First-principles data

hexagonal MoP, uniaxially strained by -2% along [112̄0] | GGA-PBEsol | length of lattice vector c 3.186 Å | density 7.535 g/cc | ⟨dNN⟩ 2.429 Å | shortest P nearest-neighbour distance 2.429 Å | d_max from P to its first coordination shell 2.440 Å | avg. transverse strain εT 0.502 % [observed: unstrained MoP (WC type, hexagonal, P-6m2): a = 3.23, c = 3.207 Å; unstrained MoP (hexagonal, P-6m2): density 7.34 g/cm³ (298 K)]
tetragonal PtCuGa₂ [P4/mmm] | GGA-PBEsol (remark: doubtful) | length of lattice vector c 5.448 Å
HfS2 [P63mc] | PBE+D3(BJ) (remark: doubtful) | length of lattice vector c 11.66 Å
tetragonal Sr₂ZrNbO₆ [I4/m], (100) biaxial strain, ε = -1.2% | GGA-PBE | length of lattice vector c 8.187 Å | density 5.570 g/cc | ⟨dNN⟩ 2.151 Å | shortest O nearest-neighbour distance 2.013 Å | d_max from O to its first coordination shell 2.109 Å | lattice strain Δd/d0 of the (100) planes 1.038 %
tetragonal TaNbRu₆ [P4/mmm], (100) biaxial strain, ε = -1.5% | GGA-PBEsol | length of lattice vector c 7.563 Å | density 12.96 g/cc | ⟨dNN⟩ 2.681 Å | shortest Ru nearest-neighbour distance 2.680 Å | d_max from Ru to its first coordination shell 2.731 Å | lattice strain Δd/d0 of the (100) planes 1.626 %
rhombohedral GaAlO₃ [R32], (101̄0) biaxial strain, ε = -3.6% | GGA-PBE | length of lattice vector c 12.89 Å | density 5.336 g/cc | ⟨dNN⟩ 1.868 Å | shortest Ga nearest-neighbour distance 1.884 Å | d_max from Ga to its first coordination shell 2.156 Å | lattice strain Δd/d0 of the (101̄0) planes 2.865 %
WC-type NbN [P6̄m2], (101̄0) biaxial strain, ε = -3.6% | GGA-PBE | length of lattice vector c 2.777 Å | density 8.553 g/cc | ⟨dNN⟩ 2.181 Å | shortest Nb nearest-neighbour distance 2.181 Å | d_max from Nb to its first coordination shell 2.216 Å | lattice strain Δd/d0 of the (101̄0) planes 2.195 % [observed: unstrained NbN (WC type, P-6m2): a = 2.95, c = 2.772 Å (N-deficient, NbN0.80-NbN0.90); unstrained NbN (hexagonal): density 8.4 g/cm³]
tetragonal MnAu₂ [I4/mmm], (001) biaxial strain, ε = +1.5% | GGA-PBEsol (remark: doubtful) | length of lattice vector c 8.536 Å | d_max from Mn to its first coordination shell 2.886 Å [observed: unstrained MnAu2 (MoSi2 type, I4/mmm): a = 3.37, c = 8.78 Å]
trigonal Ge₅S₃Se₇ [P3m1] | rev-vdW-DF2 (remark: doubtful) | length of lattice vector c 30.07 Å
tetragonal CaMnBi₂ [P4/nmm], (100) biaxial strain, ε = +2.4% | GGA-PBEsol | length of lattice vector c 10.78 Å | density 7.957 g/cc | ⟨dNN⟩ 3.015 Å | shortest Ca nearest-neighbour distance 3.348 Å | d_max from Ca to its first coordination shell 3.649 Å | lattice strain Δd/d0 of the (100) planes -1.970 % [observed: unstrained CaMnBi2 (P4/nmm): a = 4.498, c = 11.069 Å (295 K, neutron powder diffraction)]
tetragonal SrCuNiAs₂ [I4̄m2], uniaxially strained by +1.5% along [100] | GGA-PBEsol | length of lattice vector c 10.20 Å | density 6.769 g/cc | ⟨dNN⟩ 2.563 Å | shortest As nearest-neighbour distance 2.394 Å | d_max from As to its first coordination shell 2.415 Å | avg. transverse strain εT -0.508 %
CaTa2O6 [P42/mnm], +0.8% biaxial strain in the (100) plane | GGA-PBE | length of lattice vector c 9.709 Å | density 7.062 g/cc | ⟨dNN⟩ 2.040 Å | shortest Ta nearest-neighbour distance 2.008 Å | d_max from Ta to its first coordination shell 2.028 Å | lattice strain Δd/d0 of the (100) planes -0.874 %
rhombohedral BiRuO₃ [R3c], (112̄0) biaxial strain, ε = -1% | GGA-PBEsol | length of lattice vector c 12.29 Å | density 10.19 g/cc | ⟨dNN⟩ 2.090 Å | shortest Bi nearest-neighbour distance 2.345 Å | d_max from Bi to its first coordination shell 2.453 Å | lattice strain Δd/d0 of the (112̄0) planes 1.104 %
tetragonal CaAg₂GeO₄ [I4̄2m], uniaxially strained by +0.8% along [100] | GGA-PBEsol | length of lattice vector c 9.803 Å | density 5.415 g/cc | ⟨dNN⟩ 1.965 Å | shortest Ge nearest-neighbour distance 1.772 Å | d_max from Ge to its first coordination shell 1.772 Å | avg. transverse strain εT -0.366 %
tetragonal CuCl [I4₁/amd], uniaxially strained by +1.6% along [100] | GGA-PBEsol | length of lattice vector c 8.744 Å | density 4.042 g/cc | ⟨dNN⟩ 2.124 Å | shortest Cu nearest-neighbour distance 2.124 Å | d_max from Cu to its first coordination shell 2.124 Å | avg. transverse strain εT -0.486 % [observed: unstrained CuCl (γ, zincblende, F-43m): density 4.14 g/cm³]
tetradymite-type Sb2SeTe2 [R-3m], +3% uniaxial strain along [11-20] | PBE+D3(BJ) | length of lattice vector c 28.95 Å | density 6.403 g/cc | ⟨dNN⟩ 2.986 Å | shortest Te nearest-neighbour distance 2.985 Å | d_max from Te to its first coordination shell 3.002 Å | avg. transverse strain εT -0.994 % [observed: unstrained Sb2SeTe2 (R-3m): a = 4.188, c = 29.937 Å (302 K, diffraction)]
TiMo [R-3m] | GGA-PBEsol (remark: doubtful) | length of lattice vector c 12.11 Å
rhombohedral Ge₇Si₃ [R3m], uniaxially strained by -3% along [112̄0] | GGA-PBEsol | length of lattice vector c 48.61 Å | density 4.584 g/cc | ⟨dNN⟩ 2.393 Å | shortest Ge nearest-neighbour distance 2.387 Å | d_max from Ge to its first coordination shell 2.453 Å | avg. transverse strain εT 0.598 %
anti-CdCl2-type Cs₂O, (0001) biaxial strain, ε = +2% | GGA-PBEsol (remark: doubtful) | length of lattice vector c 20.31 Å | lattice strain Δd/d0 of the (0001) planes -1.632 % [observed: unstrained Cs2O (R-3m): a = 4.256, c = 18.99 Å (X-ray powder diffraction)]
hexagonal ZnTiO₃, (112̄0) biaxial strain, ε = +1.2% | GGA-PBEsol | length of lattice vector c 13.99 Å | density 5.162 g/cc | ⟨dNN⟩ 1.899 Å | shortest Ti nearest-neighbour distance 1.863 Å | d_max from Ti to its first coordination shell 2.093 Å | lattice strain Δd/d0 of the (112̄0) planes -1.024 % [observed: unstrained ZnTiO3 (R-3): density 5.16 g/cm³; unstrained ZnTiO3 (ilmenite, R-3): a = 5.079, c = 13.927 Å]
K2TaNbO6 [P4mm], +0.75% uniaxial strain along [100] | GGA-PBE | length of lattice vector c 8.190 Å | density 5.608 g/cc | ⟨dNN⟩ 2.124 Å | shortest O nearest-neighbour distance 1.882 Å | d_max from O to its first coordination shell 2.025 Å | avg. transverse strain εT -0.227 %
beta-Si3N4 [P63/m], +2.4% uniaxial strain along [1-100] | GGA-PBE | length of lattice vector c 2.920 Å | density 3.094 g/cc | ⟨dNN⟩ 1.751 Å | shortest N nearest-neighbour distance 1.749 Å | d_max from N to its first coordination shell 1.766 Å | avg. transverse strain εT -0.632 % [observed: unstrained Si3N4 (β, P63/m): density 3.1 g/cm³ (ceramic, hot-pressed); unstrained Si3N4 (β, hexagonal, P63/m): a = 7.604, c = 2.908 Å]
tetragonal RuNiAl₂ [P4/mmm], uniaxially strained by -1.5% along [100] | GGA-PBEsol | length of lattice vector c 5.695 Å | density 7.127 g/cc | ⟨dNN⟩ 2.528 Å | shortest Ni nearest-neighbour distance 2.526 Å | d_max from Ni to its first coordination shell 2.988 Å | avg. transverse strain εT 0.459 %
tetragonal PdNi₂Si₃ [P4mm], uniaxially strained by +2% along [100] | LDA | length of lattice vector c 14.33 Å | density 7.064 g/cc | ⟨dNN⟩ 2.314 Å | shortest Pd nearest-neighbour distance 2.397 Å | d_max from Pd to its first coordination shell 2.761 Å | avg. transverse strain εT -0.926 %